First-principles data

formula & space group & observed & method & remark & result \\
\hline
RuNbTi$_{2}$ & P4/mmm & - & r²SCAN & - & average volume per atom 15.9 Å3/atom \\
Co$_{2}$Fe & Pnma & - & GGA-PBE & - & formation energy from the elements 0.01 eV per atom \\
CdScC$_{2}$O$_{6}$ & R$\bar{3}$ & - & r²SCAN & - & density 3.68 g/cm^3; crystal binding energy relative to isolated atoms 5.61 eV per atom \\
BiRhLa & F$\bar{4}$3m & - & r²SCAN & - & shear modulus 18 GPa; Young's modulus of elasticity 51 GPa \\
IrW$_{2}$Ta$_{6}$ & R$\bar{3}$ & - & r²SCAN & - & formation energy from the elements -0.20 eV per atom \\
La(CN2)Br & P21/m & - & r²SCAN & - & magnetization M 0.00 μB/atom \\
PtPd$_{6}$Gd & Fm$\bar{3}$m & - & GGA-PBE & - & average volume per atom 16.4 Å3/atom \\
CoCs$_{3}$O$_{4}$ & I$\bar{4}$2m & - & r²SCAN & - & density 4.64 g/cm^3; crystal binding energy relative to isolated atoms 3.60 eV per atom \\
beta-tellurium trioxide & - & - & r2SCAN+D4 & - & magnetization M 0.00 μB/atom \\
Be$_{2}$Sc & P6$_{3}$/mmc & - & rev-vdW-DF2 & - & density 2.75 g/cm^3; electronic DOS g(E$_{F}$) 0.68 per eV per atom \\
YLiRb$_{2}$F$_{6}$ & Fm$\bar{3}$m & - & a fit to the RPA's screening (on r2SCAN's bands) & - & inverse range of the dielectric screening 1.43 Å⁻¹ \\
MnGdCl & P6$_{3}$/mmc & - & GGA-PBE & - & largest atomic magnetic moment 6.93 μ_B; magnetisation μ$_{0M}$ 1.08 T; magnitude of the spin polarisation of the Fermi-level density of states 34 %; magnetic energy difference ΔE = E$_{other}$ − E$_{FM}$ (lowest-energy other order) 0.0 meV per magnetic atom \\
K$_{2}$PtBr$_{4}$ (potassium tetrabromoplatinate(II)) & P4/mmm & formation enthalpy = -915.2 kJ/mol (298.15 K, National Bureau of Standards selected thermochemical value) & HSE06+D3 & - & formation energy from the elements -1.26 eV per atom \\
Li2Mn3S4 & I-42m & - & r²SCAN & the magnetic order is undecided & magnetization M 0.00 μB/atom \\
Li2Ba & P6/mmm & - & r²SCAN & - & magnetization M 0.00 μB/atom \\
LuCN$_{2}$Cl & Cccm & - & GGA-PBE & - & average volume per atom 16.2 Å3/atom \\
CoReO4 & Immm & - & r2SCAN+U+rVV10 & - & largest atomic magnetic moment 2.53 μ_B; magnetisation μ$_{0M}$ 0.00 T; magnetic energy difference ΔE = E$_{other}$ − E$_{FM}$ (lowest-energy other order) -33.6 meV per magnetic atom \\
K2TlCl3 & Cmcm & - & HSE06 & - & calculated E$_{g}$ (direct) 3.45 eV \\
SrLi$_{6}$ON$_{2}$ & P$\bar{3}$m1 & - & r²SCAN & - & magnetization M 0.00 μB/atom \\
CrO$_{2}$Cl$_{2}$ & Pmmn & - & GGA-PBE & - & magnetization M 0.00 μB/atom \\
NaAs$_{2}$F$_{7}$ & Pmmn & - & r2SCAN+rVV10 & - & formation energy from the elements -2.41 eV per atom \\
InMnSb$_{2}$ & I$\bar{4}$2d & - & r²SCAN & - & largest atomic magnetic moment 4.09 μ_B; magnetisation μ$_{0M}$ 0.36 T; magnitude of the spin polarisation of the Fermi-level density of states 100 %; magnetic energy difference ΔE = E$_{other}$ − E$_{FM}$ (lowest-energy other order) 114 meV per magnetic atom \\
ZnV$_{2}$O$_{6}$ (zinc metavanadate) & I4/mmm & ZnV2O6 (C2): volume = 11.07 Å³/atom (diffraction) & the learned potential PET-OMATPES, at its own relaxed structure and not DFT's & - & equilibrium volume predicted by a machine-learned interatomic potential 27.29 Å3/atom; ML-potential energy of formation for structures optimised with the same potential -2.229 eV per atom; MLIP energy above competing phases (MLIP-relaxed structures) 43 meV per atom \\
NbSc$_{2}$YN$_{4}$ & I4/mmm & - & r²SCAN & - & density 5.74 g/cm^3; signed distance to the hull of all other phases (positive above) 137 meV per atom; crystal binding energy relative to isolated atoms 6.55 eV per atom; electronic DOS g(E$_{F}$) 0.30 per eV per atom \\